{"formula": "Zn2PN3", "sg": "Cmc21", "xc": "Boltzmann equation in r2SCAN", "relative coherence contribution to the lattice thermal conductivity at 300 K (BTE, r2SCAN) [%]": 0.64, "max-to-min anisotropy ratio of the phonon thermal conductivity at 300 K from r²SCAN BTE calculations": 1.25, "r2SCAN BTE phonon thermal conductivity κ_ph in the direction of poorest heat conduction at 300 K [W/m·K]": 26.88, "r2SCAN Boltzmann-equation mean phonon linewidth relative to frequency at 300 K [%]": 1.06, "average κ_L (r2SCAN, 300 K) [W/m·K]": 30.1}
{"formula": "Rb₂SnTe₄", "sg": "P2₁/m", "xc": "Boltzmann equation in r2SCAN+rVV10", "relative coherence contribution to the lattice thermal conductivity at 300 K (BTE, r2SCAN) [%]": 31.00, "max-to-min anisotropy ratio of the phonon thermal conductivity at 300 K from r²SCAN BTE calculations": 1.89, "r2SCAN BTE phonon thermal conductivity κ_ph in the direction of poorest heat conduction at 300 K [W/m·K]": 0.23, "r2SCAN Boltzmann-equation mean phonon linewidth relative to frequency at 300 K [%]": 6.70, "isotropically averaged lattice contribution to the thermal conductivity at 300 K (vdW-corrected r2SCAN) [W/m·K]": 0.33}
{"formula": "wurtzite ZnO", "xc": "Boltzmann equation in r2SCAN", "relative coherence contribution to the lattice thermal conductivity at 300 K (BTE, r2SCAN) [%]": 0.19, "lattice thermal conductivity anisotropy κ_max/κ_min at 300 K (r2SCAN)": 1.1, "κ_lat along the lowest-conductivity axis (T = 300 K, r²SCAN) [W/m·K]": 46.57, "mean relative phonon linewidth at 300 K (r2SCAN) [%]": 0.8, "BTE-calculated mean phonon thermal conductivity κ_ph at 300 K using the r²SCAN functional [W/m·K]": 48.80, "measured": "thermal conductivity 60 W/(m K) (300 K)"}
{"formula": "MgNi₃O₇", "sg": "P6₃", "xc": "Boltzmann equation in r2SCAN", "relative coherence contribution to the lattice thermal conductivity at 300 K (BTE, r2SCAN) [%]": 3.13, "lattice thermal conductivity anisotropy κ_max/κ_min at 300 K (r2SCAN)": 5.5, "κ_lat along the lowest-conductivity axis (T = 300 K, r²SCAN) [W/m·K]": 4.54, "mean relative phonon linewidth at 300 K (r2SCAN) [%]": 0.7, "BTE-calculated mean phonon thermal conductivity κ_ph at 300 K using the r²SCAN functional [W/m·K]": 18.09}
{"formula": "ordered In₀.₅Ga₀.₅As", "sg": "Pna2₁", "xc": "Boltzmann equation in r2SCAN+rVV10", "relative coherence contribution to the lattice thermal conductivity at 300 K (BTE, r2SCAN) [%]": 0.85, "max-to-min anisotropy ratio of the phonon thermal conductivity at 300 K from r²SCAN BTE calculations": 1.06, "r2SCAN BTE phonon thermal conductivity κ_ph in the direction of poorest heat conduction at 300 K [W/m·K]": 14.26, "r2SCAN Boltzmann-equation mean phonon linewidth relative to frequency at 300 K [%]": 0.81, "isotropically averaged lattice contribution to the thermal conductivity at 300 K (vdW-corrected r2SCAN) [W/m·K]": 14.7, "measured": "In0.5Ga0.5As (alloy, F-43m): thermal conductivity 0.05 W/(cm K) (polycrystal, lattice part, minimum of the alloy series)"}
{"formula": "MgMnTeO₆", "sg": "P312", "xc": "Boltzmann equation in r2SCAN", "relative coherence contribution to the lattice thermal conductivity at 300 K (BTE, r2SCAN) [%]": 1.54, "r2SCAN Boltzmann-equation mean phonon linewidth relative to frequency at 300 K [%]": 1.01}
{"formula": "garnet-type Li₃Sm₃Te₂O₁₂", "xc": "Boltzmann equation in r2SCAN", "relative coherence contribution to the lattice thermal conductivity at 300 K (BTE, r2SCAN) [%]": 11.97, "max-to-min anisotropy ratio of the phonon thermal conductivity at 300 K from r²SCAN BTE calculations": 1.00, "r2SCAN BTE phonon thermal conductivity κ_ph in the direction of poorest heat conduction at 300 K [W/m·K]": 6.30, "r2SCAN Boltzmann-equation mean phonon linewidth relative to frequency at 300 K [%]": 1.57, "average κ_L (r2SCAN, 300 K) [W/m·K]": 6.3}
{"formula": "ordered Mg₀.₇₅Cd₀.₂₅S", "sg": "P4̄3m", "xc": "Boltzmann equation in r2SCAN", "relative coherence contribution to the lattice thermal conductivity at 300 K (BTE, r2SCAN) [%]": 1.83, "max-to-min anisotropy ratio of the phonon thermal conductivity at 300 K from r²SCAN BTE calculations": 1.00, "κ_lat along the lowest-conductivity axis (T = 300 K, r²SCAN) [W/m·K]": 12.7, "r2SCAN Boltzmann-equation mean phonon linewidth relative to frequency at 300 K [%]": 0.94, "BTE-calculated mean phonon thermal conductivity κ_ph at 300 K using the r²SCAN functional [W/m·K]": 12.69}
{"formula": "alpha-Sb₂Te₃", "xc": "Boltzmann equation in r2SCAN+rVV10", "relative coherence contribution to the lattice thermal conductivity at 300 K (BTE, r2SCAN) [%]": 9.66, "max-to-min anisotropy ratio of the phonon thermal conductivity at 300 K from r²SCAN BTE calculations": 2.87, "r2SCAN BTE phonon thermal conductivity κ_ph in the direction of poorest heat conduction at 300 K [W/m·K]": 0.72, "r2SCAN Boltzmann-equation mean phonon linewidth relative to frequency at 300 K [%]": 3.21, "BTE-calculated mean phonon thermal conductivity κ_ph at 300 K using the r²SCAN functional [W/m·K]": 1.61, "measured": "thermal conductivity 2.4 W/(m K) (tetradymite, 298 K)"}
{"formula": "YGe₂Si₆O", "sg": "R3̄m", "xc": "Boltzmann equation in r2SCAN", "relative coherence contribution to the lattice thermal conductivity at 300 K (BTE, r2SCAN) [%]": 1.00, "lattice thermal conductivity anisotropy κ_max/κ_min at 300 K (r2SCAN)": 2.9, "κ_lat along the lowest-conductivity axis (T = 300 K, r²SCAN) [W/m·K]": 11.02, "mean relative phonon linewidth at 300 K (r2SCAN) [%]": 0.6, "BTE-calculated mean phonon thermal conductivity κ_ph at 300 K using the r²SCAN functional [W/m·K]": 25.19}
{"formula": "In₆IrO₁₂", "sg": "R3̄", "xc": "Boltzmann equation in r2SCAN", "relative coherence contribution to the lattice thermal conductivity at 300 K (BTE, r2SCAN) [%]": 13.60, "r2SCAN Boltzmann-equation mean phonon linewidth relative to frequency at 300 K [%]": 3.14}
{"formula": "Bi3InTa4O16", "sg": "P1", "xc": "Boltzmann equation in r2SCAN", "relative coherence contribution to the lattice thermal conductivity at 300 K (BTE, r2SCAN) [%]": 37.63, "lattice thermal conductivity anisotropy κ_max/κ_min at 300 K (r2SCAN)": 1.2, "κ_lat along the lowest-conductivity axis (T = 300 K, r²SCAN) [W/m·K]": 1.56, "mean relative phonon linewidth at 300 K (r2SCAN) [%]": 3.9, "BTE-calculated mean phonon thermal conductivity κ_ph at 300 K using the r²SCAN functional [W/m·K]": 1.75}